Computed values

CuFeCl3Br (No. 1), neutral iron antisite on the copper site (Fe_Cu), 24 atoms/cell / HSEsol (remark: doubtful) / theoretical widest gap near the Fermi level: 0.808 eV
(10-10) ScPd2Ga surface (No. 194), thickness t = 11.1 Å / mBEEF (remark: doubtful: it includes the strain energy of another functional's geometry) / surface energy: 1.65 J/m²
Hf4InC2Sb, (11-20)-oriented film, around 8 Å in thickness, indices relative to the ordered structure's axes, outermost Sb exchanged for As / HSE06 hybrid DFT / theoretical band gap: 0.00 eV
SrGeF6 (No. 148), neutral vacant strontium site (Va_Sr), 32 atoms/cell / r2SCAN meta-GGA / mean outward shift of the defect site's first shell of neighbours: 0.027 Å / largest shift of a host atom: 0.060 Å
LiBaP (No. 187), scandium atom occupying a barium lattice site (Sc_Ba), 1 in every 8 substituted / DFT (PBEsol) / substitution energy: 1.45 eV
Rb2RhCo2S4 (Fmmm), (110) surface, 7.4 Å film / DFT (PBEsol) / work function: 3.78 eV
ordered MoSe1.5Te0.5 (No. 6), 2D sheet, 3 ML / rVV10 / cleavage energy: 0.46 J/m²
Ru4Zn2GaGe (No. 123), neutral germanium antisite on the ruthenium site (Ge_Ru), 32 atoms/cell / r2SCAN meta-GGA / mean outward shift of the defect site's first shell of neighbours: 0.101 Å / largest shift of a host atom: 0.182 Å
Sc6Sn2Si (No. 189) / r2SCAN meta-GGA / lattice constant a: 7.718 Å / lattice constant c: 3.917 Å / density: 4.398 g/cm³ / mean distance to the nearest neighbour: 2.877 Å / shortest distance between two atoms: 2.761 Å
MgHgZn2Te3Se (Cm) / evGW0@r²SCAN / theoretical band gap: 1.96 eV
(001) Ta2WGe3Si3 surface (No. 5), thickness t = 13.2 Å / r²SCAN+D3(BJ) / work function: 4.16 eV
SrMgZn2Ge2 (No. 164), neutral vacant germanium site (Va_Ge), 24 atoms/cell / DFT (PBEsol) / mean outward shift of the defect site's first shell of neighbours: -0.149 Å / largest shift of a host atom: 0.775 Å
pyrochlore In2Ge2O7, copper atom occupying a germanium lattice site (Cu_Ge), 1 in every 8 substituted / HSE06 hybrid DFT (remark: doubtful) / theoretical widest gap near the Fermi level: 1.339 eV [experimental value: undoped In2Ge2O7 (C2/m): band gap 4.43 eV]
(110) Mg3Sc4Hf surface (No. 123), thickness t = 4.5 Å / r²SCAN+SOC / work function: 3.28 eV
CaTiN2 (Pmmn), (100) surface, 3.6 Å film / HISS / theoretical band gap: 2.88 eV
MoSi7C8 (No. 119), germanium atom occupying a silicon lattice site (Ge_Si) (site 1 of 2), 1 in every 14 substituted / DFT-LDA / density of states within about 0.4 eV of the Fermi level: 0.259 states/eV per atom / net spin moment of the cell: 0.000 μB / largest spin moment on one atom: 0.000 μB
HfMnIr2 (No. 47), neutral vacant iridium site (Va_Ir) (site 2 of 2), 32 atoms/cell / r2SCAN meta-GGA / mean outward shift of the defect site's first shell of neighbours: -0.022 Å / largest shift of a host atom: 0.056 Å
TiSn2S2Se4 (No. 164), phosphorus atom occupying a selenium lattice site (P_Se) (next to 3 Ti), 1 in every 16 substituted / TASK (remark: doubtful: the moment doesn't fit the electron count, so bands are partly filled on this k-mesh) / net spin moment of the cell: 0.556 μB / largest spin moment on one atom: 0.082 μB
(110) Ti2WNi surface (No. 123), thickness t = 4.4 Å / HSE06 hybrid DFT (remark: doubtful) / density of states within about 0.2 eV of the Fermi level: 0.853 states/eV per atom
SrCaNI (No. 187), bromine atom occupying an iodine lattice site (Br_I) (next to 6 Ca), 1 in every 8 substituted / r²SCANh / theoretical widest gap near the Fermi level: 3.173 eV / theoretical gap between filled and empty levels: 3.173 eV
(100) La3Pd surface (No. 62), thickness t = 7.2 Å / HISS / work function: 2.83 eV
L12 Fe3Ge, scandium atom occupying an iron lattice site (Sc_Fe), 1 in every 24 substituted / r2SCAN meta-GGA / density of states within about 0.4 eV of the Fermi level: 0.510 states/eV per atom / spin polarisation near the Fermi level: -7.55 % / net spin moment of the cell: 58.94 μB / largest spin moment on one atom: 2.798 μB
Hf2PdAg3 (No. 99), copper atom occupying a palladium lattice site (Cu_Pd), 1 in every 4 substituted / r2SCAN meta-GGA / substitution energy: 1.28 eV
TiNbAl2 (No. 119), silicon atom occupying an aluminum lattice site (Si_Al) (site 1 of 2), 1 in every 18 substituted / r²SCAN+SOC / density of states within about 0.4 eV of the Fermi level: 0.613 states/eV per atom
(100) Au6Sn3Bi surface (No. 36), thickness t = 9.3 Å / HSE06 hybrid DFT / theoretical band gap: 0.00 eV
Ir3Pt (I4/mmm), Cu substituting for Pt, 1 in 8 / r2SCAN meta-GGA / substitution energy: 0.12 eV
In3Al4P4Sb3 (R3m), neutral Sb vacancy (site 2 of 3), 42-atom cell, from the pure elements / HSE06 hybrid DFT (remark: doubtful: it includes the strain energy of another functional's geometry) / formation energy: 0.28 eV
Ti9In3O2 (No. 164), niobium atom occupying a titanium lattice site (Nb_Ti) (13-fold site), 1 in every 18 substituted / HSE06 hybrid DFT / substitution energy: 0.01 eV
Sr2CaAs2O8 (No. 166) / r2SCAN meta-GGA / hole mass (harmonic mean over directions): 2.468 m_e / shear modulus (Hill average): 43.87 GPa / Young's modulus (Hill average): 114.4 GPa / elastic constant C11: 149.4 GPa / elastic constant C12: 56.03 GPa / elastic constant C13: 63.20 GPa
AgCoF4 (No. 65), tin atom occupying a cobalt lattice site (Sn_Co), 1 in every 4 substituted / HSE06 hybrid DFT (remark: not the ground state) / net spin moment of the cell: 11 μB / largest spin moment on one atom: 3.256 μB
low-pressure Mg3BN3 / GW (G0W0@PBEsol) / theoretical widest gap near the Fermi level: 2.654 eV / theoretical gap between filled and empty levels: 2.654 eV
β-BiNbO4, platinum atom occupying a bismuth lattice site (Pt_Bi) (7-fold site), 25% Pt-doped / HSE06 hybrid DFT / theoretical widest gap near the Fermi level: 1.982 eV / theoretical gap between filled and empty levels: 1.526 eV / net spin moment of the cell: 1 μB / largest spin moment on one atom: 0.483 μB [experimental value: undoped BiNbO4 (P-1): band gap 3.36 eV (powder, diffuse reflectance)]